{"compound": "sodium fluoborate (NaBF4)", "space_group": "I-42m, #121", "method": "DFT (r2SCAN)", "theoretical energy gap [eV]": 8.95}
{"compound": "Re2RuRh2", "space_group": "R3m", "method": "DFT (r2SCAN)", "ΔH_f [eV/atom]": -0.10}
{"compound": "Nb9Ru4Os3", "space_group": "Pm-3m", "method": "DFT (PBE)", "compression modulus [GPa]": 240}
{"compound": "β-lead orthophosphate", "method": "r2SCAN+rVV10", "total magnetic moment per atom [μ_B/atom]": 0.00}
{"compound": "HfMoGe", "space_group": "Pnma, #62", "system": "treated as non-magnetic", "method": "DFT (r2SCAN)", "ΔH_f [eV/atom]": -0.59}
{"compound": "lithium metaarsenate (LiAsO3)", "space_group": "R3c, #161", "method": "DFT (r2SCAN)", "total magnetic moment per atom [μ_B/atom]": 0.00}
{"compound": "IrTeBr", "space_group": "F-43m, #216", "method": "DFT (PBE)", "V/N [Å³/atom]": 28.9}
{"compound": "NaFe2O3", "space_group": "P-3m1", "method": "r2SCAN+rVV10", "V/N [Å³/atom]": 10.2, "measured": "volume 10.42 Å³/atom (diffraction)"}
{"compound": "CoThI5Br", "space_group": "P21", "method": "r2SCAN+U", "maximum local magnetic moment [μB]": 2.59, "net magnetization [T]": 0.00, "energy by which FM order is favored over the best competing order [meV per magnetic atom]": -1}
{"compound": "RbK5Na4Lu14O26", "space_group": "Pm, #6", "method": "r2SCANh", "total magnetic moment per atom [μ_B/atom]": 0.00}
{"compound": "K2NaScCl6", "space_group": "Fm-3m", "method": "diffusion Monte Carlo on cohesion (with LDA's fixed nodes, against r2SCAN+rVV10)", "diffusion Monte Carlo correction to the cohesive energy [eV/atom]": -0.05}
{"compound": "strontium manganese trioxide (SrMnO3)", "space_group": "R-3m, #166", "method": "r2SCAN+U", "density [g/cm^3]": 4.57}
{"compound": "KVN2", "space_group": "I-42d", "method": "DFT (PBE)", "total magnetic moment per atom [μ_B/atom]": 0.00}
{"compound": "NaMgBO3", "space_group": "C2/c, #15", "method": "DFT (PBE)", "density [g/cm^3]": 2.84, "signed distance to the hull of all other phases (positive above) [meV/atom]": 7, "E_coh [eV/atom]": 5.43}
{"compound": "K2MnCrF6", "space_group": "I4/mmm, #139", "method": "hybrid DFT (HSE06)", "theoretical direct gap E_g^dir [eV]": 2.57}
{"compound": "Sr2PbV2O8", "space_group": "R3m, #160", "method": "DFT (r2SCAN)", "density [g/cm^3]": 5.50, "signed distance to the hull of all other phases (positive above) [meV/atom]": 4, "E_coh [eV/atom]": 5.73}
{"compound": "Y2FeSnO7", "space_group": "Imma, #74", "method": "r2SCAN+U", "ΔH_f [eV/atom]": -2.74}
{"compound": "Ti2Cl", "space_group": "P-3m1, #164", "method": "rev-vdW-DF2", "ΔH_f [eV/atom]": -0.76}
{"compound": "UZr2O6", "space_group": "P42/nmc", "method": "DFT (r2SCAN)", "remark": "the magnetic order is undecided", "maximum local magnetic moment [μB]": 1.63, "net magnetization [T]": 0.00, "absolute value of the spin polarization at E_F [%]": 0.0, "energy by which FM order is favored over the best competing order [meV per magnetic atom]": 0.0}
{"compound": "Rb2CaTiF6", "space_group": "Fm-3m, #225", "method": "DFT (r2SCAN)", "density [g/cm^3]": 3.78, "E_coh [eV/atom]": 4.78}
{"compound": "NaRa2IO6", "space_group": "P63/mmc, #194", "method": "DFT (r2SCAN)", "V/N [Å³/atom]": 19.1}
{"compound": "SrAcMnFeO6", "space_group": "F-43m, #216", "method": "DFT (r2SCAN)", "remark": "the magnetic order is undecided", "total magnetic moment per atom [μ_B/atom]": 0.80}
{"compound": "La4C2Cl5", "space_group": "Immm, #71", "method": "r2SCAN+rVV10", "density [g/cm^3]": 4.66, "signed distance to the hull of all other phases (positive above) [meV/atom]": -34, "E_coh [eV/atom]": 5.57, "density of states at the Fermi level [per eV per atom]": 0.19}
{"compound": "Ag3I2Br", "space_group": "Pmmm, #47", "method": "r2SCAN+rVV10", "V/N [Å³/atom]": 26.5}